Simulation summary

Ti-Au compound TiAu2, (001) surface slab, roughly 13 Å in thickness, outermost Au sites occupied by Hg by PBEsol → theoretical VBM–CBM gap 0.00 eV
θ-Al2O3 (C2/m), (100) surface, 17.4 Å film by HSE06@PBE → theoretical VBM–CBM gap 6.05 eV [lab value: bulk Al2O3 (θ, C2/m): band gap = 7.4 eV]
Ga4AsP3 (P-43m) by PBE+D3(BJ) → theoretical VBM–CBM gap 1.29 eV [lab value: GaP0.75As0.25 (alloy, F-43m): band gap = 2.12 eV (300 K, indirect, single-crystal epitaxial film, optical measurement)]
thallium iodide (TlI), (110) surface slab, approximately 15 Å thick by HSE06@PBE → theoretical VBM–CBM gap 2.03 eV
Cs2GeF6 (Fm-3m, No. 225) by MS2 → theoretical VBM–CBM gap 6.52 eV
YAlO3 (R-3c) by HSE06@PBE → theoretical VBM–CBM gap 7.00 eV
Rb4PtPdC4 (P-3m1) by PBEsol → theoretical VBM–CBM gap 1.28 eV
C14 Laves phase CaLi2 (P63/mmc), (10-10) surface, 10.6 Å film by vdW-DF-cx → theoretical VBM–CBM gap 0.00 eV
bcc Ta, (110)-oriented surface, 13.9 Å thick film by PBE → theoretical VBM–CBM gap 0.00 eV [lab value: bulk Ta (Im-3m): band gap = 0 eV (a metal, no gap)]
hafnium tin sulfide (HfSnS4) (Imma, No. 74), (110)-oriented surface, 10.4 Å thick film by HSE06@PBE → theoretical VBM–CBM gap 1.88 eV
hafnium oxide (HfO2) (P4_2/nmc, No. 137), (100)-oriented surface, 8.9 Å thick film by HSE06@PBE → theoretical VBM–CBM gap 4.87 eV [lab value: bulk HfO2 (phase not stated): band gap = 5.55 eV]
hafnium zirconium selenide (HfZrSe4) (C2/m, No. 12) by LDA (remark: doubtful: the gap is so narrow that the bands may be crossed or inverted) → theoretical VBM–CBM gap 0.03 eV
rock-salt NaF (Fm-3m), (001) surface, 9.3 Å film by HSE06@PBE → theoretical VBM–CBM gap 7.73 eV [lab value: bulk NaF (Fm-3m): band gap = 11.5 eV (approximate)]
zirconium tin platinum sulfide (Zr2SnPtS8) (C2/m, No. 12), 2D sheet, 1-layer-thick film by r2SCAN+D3(BJ) → theoretical VBM–CBM gap 1.22 eV
Ni-Cu-Al compound NiCuAl (Imm2, No. 44), (100)-oriented surface, 6.8 Å thick film by LDA → theoretical VBM–CBM gap 0.00 eV
potassium copper sulfide (KCu3S2) (C2/m, No. 12), (100)-oriented surface, 19.8 Å thick film by PBEsol → theoretical VBM–CBM gap 0.32 eV [lab value: bulk KCu3S2 (C2/m): band gap = 1.46 eV (powder, UV-vis absorption)]
zinc chloride (ZnCl2) (R-3m, No. 166), 2D sheet, 1-layer-thick film by r2SCAN+rVV10 → theoretical VBM–CBM gap 5.29 eV
CdZnTe2 (I-42d) by revPBE+D3(BJ) → theoretical VBM–CBM gap 1.07 eV
hcp Ni (P63/mmc) by vdW-DF-cx → theoretical VBM–CBM gap 0.00 eV [lab value: Ni (Fm-3m): band gap = 0 eV (a metal, no gap)]
chromium nitride (CrN) (P-6m2, No. 187), (11-20)-oriented surface, 8.0 Å thick film by PBE → theoretical VBM–CBM gap 0.00 eV
calcium strontium oxide (CaSrO4) (I422, No. 97), (100)-oriented surface, 7.3 Å thick film by PBE → theoretical VBM–CBM gap 2.29 eV
copper niobium oxide (CuNbO3) (R-3c, No. 167), (11-20)-oriented surface, 5.1 Å thick film by PBE → theoretical VBM–CBM gap 1.67 eV [lab value: bulk CuNbO3 (C2/m): band gap = 2.0 eV]
Fe-Ni compound Fe5Ni2 (C2/m, No. 12), (100)-oriented surface, 4.1 Å thick film by PBEsol → theoretical VBM–CBM gap 0.00 eV
Bi3SbSe3Te3 (Cm, No. 8) by HSE06 → theoretical VBM–CBM gap 0.54 eV